| crystal | space group | case | measured | method | remark | result |
|---|---|---|---|---|---|---|
| orthorhombic Mg₂SnSiN₄ | Ama2 | - | - | DFT-PBEsol | - | mean electron effective mass 0.20 m_e |
| InGa2N3 | P63mc | +3% uniaxial strain along [11-20], other dimensions held | - | DFT (r2SCAN) | - | energy relative to the unstrained cell 9.768 meV/atom; uniaxial stress, positive in tension 7.998 GPa |
| delta-WN | P-6m2 | - | volume = 10.23 Å³/atom (diffraction) | DFT-PBE | - | volume 10.3 Å³/atom |
| tetragonal Pb₂HfSnO₆ | P4mm | +1% (001) biaxial strain | - | DFT-PBEsol | - | calculated band gap 2.32 eV |
| NiSi | Pmmn | - | - | DFT-PBEsol | - | density of states within about 0.2 eV of the Fermi level 0.273 states/eV per atom; mean Fermi velocity 5.899 10⁵ m/s |
| tetragonal NaLiCu₂Se₂ | P4mm | - | - | WC | - | shear modulus (Hill average) 20.08 GPa; Young's modulus (Hill average) 51.90 GPa; elastic constant C11 99.17 GPa; elastic constant C12 10.04 GPa; elastic constant C13 29.36 GPa |
| monoclinic lanthanum tantalate (LaTaO₄) | P2/c | in the unit cell of YTaO₄ | - | DFT-PBE | - | calculated smallest direct gap 4.238 eV |
| orthorhombic PtRu₂GaAl₂ | Cmmm | P = 7.5 GPa | - | PET-OMat-S (machine-learned potential) | - | volume 13.4 Å³/atom |
| orthorhombic Ta₃VSe₁₀ | Pmm2 | - | - | DFT-PBE | - | density of states within about 0.4 eV of the Fermi level 0.537 states/eV per atom; spin polarisation near the Fermi level 28.26 %; largest spin moment on one atom 1.316 μB |
| monoclinic CoZnO₂ | Cm | - | - | BLYP | - | density of states within about 0.4 eV of the Fermi level 0.373 states/eV per atom; spin polarisation near the Fermi level -95.42 %; largest spin moment on one atom 2.569 μB |
| trigonal In₄TeSeS₂ | P3m1 | P3m1-ordered, unlike-pair fraction 25% | - | DFT (LDA) | doubtful: it includes the strain energy of another functional's geometry | energy relative to the P3m1 order with 12% unlike pairs 0.589 meV/atom |
| SnAl2 | Pnnm | - | - | DFT-PBE | - | formation energy 0.31 eV/atom |
| orthorhombic HfWN₂ | Pmm2 | - | - | DFT-PBE | - | calculated band gap 0.00 eV |
| orthorhombic Nb₅B₆ | Cmmm | - | - | SevenNet-0 (machine-learned potential) | - | formation energy -0.80 eV/atom |
| rhombohedral La₂NP | R3̄m | -4.5% (0001) biaxial strain | - | DFT-PBEsol | - | density of states within about 0.2 eV of the Fermi level 0.250 states/eV per atom; mean Fermi velocity 3.485 10⁵ m/s |
| monoclinic Sc₄InN₅ | C2/m | - | - | DFT-PBE | - | mean distance from the In site to its 6 nearest neighbours 2.338 Å |